DFT results

- tetragonal OsTcO6 (P4/mmm), +0.5% uniaxial strain along [001]: GGA-PBEsol volume 13.0 Å³/atom
- CoNi2Si6 (Immm): GFN1-xTB (tight binding) volume 14.4 Å³/atom
- monoclinic MoRuSe2Te2 (P2/m), at 2 GPa: LDA volume 20.9 Å³/atom
- rhombohedral BaPbH6 (R-3m): GGA-PBEsol volume 13.1 Å³/atom
- monoclinic ZrSi2N4 (Pm): GFN1-xTB (tight binding) volume 12.7 Å³/atom
- orthorhombic Sr3ZrSn2O9 (Pmm2): MACE-MPA-0 (machine-learned potential) volume 14.2 Å³/atom
- trigonal MgAl2SiO6 (P-3m1), -1.5% biaxial strain in the (0001) plane: PBE+D3(BJ) volume 10.0 Å³/atom
- WC-type NbN (P-6m2): r²SCAN volume 10.9 Å³/atom [experimental value: volume = 10.44 Å³/atom (diffraction)]
- NbCoSn (F-43m), -0.75% biaxial strain in the (001) plane: GGA-PBE volume 17.5 Å³/atom [experimental value: unstrained NbCoSn (F-43m): volume = 17.53 Å³/atom (diffraction)]
- cubic LiTl (Fd-3m): r²SCAN volume 21.7 Å³/atom [experimental value: LiTl (Pm-3m): volume = 20.32 Å³/atom (diffraction)]
- orthorhombic NiGe (Pnma): PET-OMAD-S (machine-learned potential) volume 13.1 Å³/atom [experimental value: volume = 13.40 Å³/atom (diffraction)]
- trigonal TmNi2As2 (P3_221): GGA-PBE volume 17.6 Å³/atom